Q: What does PBEsol give for ZnS (zinc sulfide) in P63mc?
A: The computed direct gap E_g,dir is 2.094 eV.
Experiment gives ZnS (sphalerite, F-43m) a band gap of 3.6 eV (at Γ).

Task: estimate the OFR2 result for Tl3AsSe3 (thallium arsenic selenide) in R3m (at 1.5 GPa).
Answer: computed band gap 0.37 eV
Measurements on Tl3AsSe3 (R3m) at ambient pressure find a band gap of 1.3 eV.

Task: estimate the SOGGA11 result for In1 Mg2 Nb1 in P4/mmm.
Answer: mean density of states in a window of roughly ±0.2 eV centred on E_F 0.406 states/eV per atom, mean carrier speed at the Fermi energy 4.108 10⁵ m/s, G_H 46.78 GPa, VRH Young's modulus 114.1 GPa, elastic tensor component C11 122.2 GPa and elastic tensor component C12 55.32 GPa

Task: estimate the PBEsol+SOC result for LaCo2GeP in I4mm.
Answer: magnetic moment 0.28 μB per atom

Task: estimate the r2SCAN result for In2 N1 in P63mc.
Answer: volume per atom 17.3 Å³/atom

Q: What does LDA give for MnCr2CuN in P4/mmm (remark: doubtful)?
A: The mean density of states in a window of roughly ±0.2 eV centred on E_F is 1.318 states/eV per atom, the electron spin polarization in an energy window around E_F is -13.55 % and the maximum atom-resolved spin moment is 2.568 μB.

Q: What does WC give for Sr3As2 (strontium arsenide) in P-3m1?
A: The reciprocal of the direction-averaged inverse hole effective mass is 0.253 m₀.

Task: estimate the r2SCAN result for ordered LaMg0.5Cd0.5 in P4/mmm.
Answer: lowest zone-centre optic mode frequency (negative when imaginary) 80.84 cm^-1

Task: estimate the BEEF-vdW result for Bi1 Ge1 In1 in Cm.
Answer: mean density of states in a window of roughly ±0.2 eV centred on E_F 0.654 states/eV per atom and mean carrier speed at the Fermi energy 8.530 10⁵ m/s

Task: estimate the MACE-MPA-0 (machine-learned potential) result for Ag1 Cs4 O2 Rb1 Te1 in P4/mmm.
Answer: G_H 7.98 GPa, VRH Young's modulus 21.04 GPa, elastic tensor component C11 31.18 GPa, elastic tensor component C12 11.57 GPa, elastic tensor component C13 12.34 GPa and elastic tensor component C33 39.24 GPa

Task: estimate the r2SCAN result for kotulskite (palladium monotelluride).
Answer: bulk resistivity at room temperature 29.5 μΩ cm
Experimentally, it has a resistivity of 61.7 μΩ cm (NiAs-type hexagonal, single crystal, 300 K, four-probe resistivity).

Q: What does r2SCAN give for N1 V2 Zr1 in P4/nmm?
A: The volume per atom is 13.0 Å³/atom.

Task: estimate the PBEsol result for Hg4SeTe3 in I-42m.
Answer: G_H 14.11 GPa, VRH Young's modulus 38.26 GPa, elastic tensor component C11 54.73 GPa, elastic tensor component C12 38.93 GPa, elastic tensor component C13 38.92 GPa and elastic tensor component C33 54.51 GPa

Task: estimate the OFR2 result for Cd2 Ge1 P4 Si1 in I-4.
Answer: electron band mass 0.26 m₀

Q: What does MACE-MPA-0 (machine-learned potential) give for InGa5B2Sb8 in R3m?
A: The lowest zone-centre optic mode frequency (negative when imaginary) is 21.28 cm^-1.

Task: estimate the PBEsol result for W2B in I4/mcm.
Answer: volume per atom 12.1 Å³/atom
As measured, W2B (I4/mcm) has a volume of 12.26 Å³/atom (diffraction).